formula  symmetry  case  functional  result  lab value
Ba2Cu4Se6U  P21/c  -  DFT-r2SCAN  net spin moment 0.2 μB/atom  -
Ba3NpPu2O9  P-3m1  -  r2SCAN+U  ⟨q<sub>Bader</sub>⟩(Ba) 1.60 e; ⟨q<sub>Bader</sub>⟩(Np) 2.46 e; ⟨q<sub>Bader</sub>⟩(Pu) 2.39 e; ⟨q<sub>Bader</sub>⟩(O) -1.34 e  -
Sr<sub>2</sub>Pd<sub>6</sub>CuSi  C2/m, No. 12  -  DFT-r2SCAN  imaginary part of the dielectric constant due to interband transitions at 3 eV 10; imaginary part of the dielectric constant due to interband transitions at 5 eV 4.0  -
K<sub>3</sub>TlCe<sub>2</sub>Se<sub>6</sub>  C2/m, No. 12  -  DFT-HSE06  calculated band-gap energy 1.2 eV  -
Sr<sub>2</sub>HgAs<sub>2</sub>  Cmc2<sub>1</sub>, No. 36  -  r2SCAN with spin–orbit coupling  band gap E<sub>g</sub> including spin-orbit coupling (r2SCAN) 0.41 eV  -
Cu<sub>2</sub>AuSiS<sub>4</sub>  I-42m, No. 121  -  DFT-r2SCAN  resistivity–mean free path product along the worst axis 33.4 ×10⁻¹⁶ Ω m²  -
Mg<sub>5</sub>Ga<sub>3</sub>  I4/mcm, No. 140  -  DFT-r2SCAN  imaginary part of the dielectric constant due to interband transitions at 0.5 eV 143; imaginary part of the dielectric constant due to interband transitions at 0.75 eV 97; imaginary part of the dielectric constant due to interband transitions at 1 eV 67; imaginary part of the dielectric constant due to interband transitions at 1.25 eV 51; imaginary part of the dielectric constant due to interband transitions at 1.5 eV 36; imaginary part of the dielectric constant due to interband transitions at 2 eV 18  -
Ca<sub>2</sub>In<sub>8</sub>Bi  P4/mmm, No. 123  -  DFT-r2SCAN  average volume per atom 28 Å³/atom  -
Hg<sub>2</sub>PaF<sub>6</sub>  P-31m, No. 162  -  DFT-r2SCAN  real part ε<sub>1</sub> of the complex permittivity for 633 nm light 2.2; imaginary dielectric function ε<sub>2</sub>(633 nm) 0.16  -
alpha-MgPd3  I4/mmm  -  DFT-r2SCAN  imaginary part of the dielectric constant due to interband transitions at 3 eV 10; imaginary part of the dielectric constant due to interband transitions at 5 eV 4.8  -
SrY4S5  C2/m  -  DFT-r2SCAN  formation energy -2.3 eV/atom  -
Ag<sub>2</sub>Hf(BO<sub>3</sub>)<sub>2</sub>  C2/m, No. 12  -  DFT-r2SCAN  splitting of the top two valence bands 0.05 eV  -
Cs2ZnZrS4  Fddd  -  r2SCAN+rVV10  formation energy -1.5 eV/atom  -
CrMn<sub>4</sub>Ru  C2, No. 5  -  DFT-r2SCAN  Cr 3d contribution to N(E<sub>F</sub>) in states per eV per Cr atom 0.51; Mn 3d contribution to N(E<sub>F</sub>) in states per eV per Mn atom 0.45; Ru 4d contribution to N(E<sub>F</sub>) in states per eV per Ru atom 0.78  -
La11Pd4Al9  Cmmm  -  DFT-r2SCAN  La 5d contribution to N(E<sub>F</sub>) in states per eV per La atom 0.63; La 4f contribution to N(E<sub>F</sub>) in states per eV per La atom 0.092; Pd 4d contribution to N(E<sub>F</sub>) in states per eV per Pd atom 0.12; Al 3p contribution to N(E<sub>F</sub>) in states per eV per Al atom 0.37  -
K<sub>3</sub>Ag<sub>2</sub>PbCl<sub>9</sub>  P-3m1, No. 164  -  r2SCAN+rVV10  average Bader volume per K atom 24.6 Å³; average Bader volume per Ag atom 16.0 Å³; average Bader volume per Pb atom 19.5 Å³; average Bader volume per Cl atom 32.4 Å³  -
LuAgSn  P-62m, No. 189  -  DFT-r2SCAN  elastic modulus c<sub>11</sub> 133 GPa; elastic modulus c<sub>12</sub> 47.8 GPa; elastic modulus c<sub>13</sub> 64.7 GPa; elastic modulus c<sub>33</sub> 134 GPa; elastic modulus c<sub>44</sub> 53.2 GPa  -
YCu<sub>2</sub>Sb<sub>2</sub>  Cmcm, No. 63  -  DFT-r2SCAN  CIELAB lightness L* 77; CIELAB a* -3; CIELAB b* 4; C* 5  -
Mn4Sb3As  P-6m2  -  DFT-r2SCAN  bulk modulus 54 GPa  -
Sc<sub>3</sub>S  Cmcm, No. 63  -  DFT-r2SCAN  reflectance at 450 nm 44 %; reflectance at 550 nm 45 %; reflectance at 633 nm 49 %; reflectance at 650 nm 50 %  -
NaTlInCl<sub>3</sub>  P2<sub>1</sub>/m, No. 11  -  r2SCAN+rVV10  nearest-neighbour bond length d(In–Cl) 2.68 Å; nearest-neighbour bond length d(Na–Cl) 2.71 Å; nearest-neighbour bond length d(Tl–Cl) 3.04 Å  -
wurtzite LaN  P6<sub>3</sub>mc, No. 186  -  DFT-r2SCAN  absolute value of eQV_zz/h at the nitrogen nucleus 0.284 MHz; maximum nitrogen nuclear quadrupole resonance (NQR) frequency 0.213 MHz  -
EuGd<sub>2</sub>BeO<sub>5</sub>  P2<sub>1</sub>/c, No. 14  -  DFT-r2SCAN  average volume per atom 12 Å³/atom  volume = 12.01 Å³/atom (diffraction)
CaSn(H<sub>2</sub>PO<sub>2</sub>)<sub>6</sub>  R-3, No. 148  119Sn nuclear gamma resonance (NGR) spectrum  r2SCAN+rVV10  isomer shift at Sn nuclei (CaSnO<sub>3</sub> or SnO<sub>2</sub> standard) -0.07 mm/s; quadrupolar splitting for Sn 0.12 mm/s; EFG V<sub>zz</sub> (Sn) -1.47 ×10²¹ V/m²; η<sub>Q</sub>(Sn) 0.00  -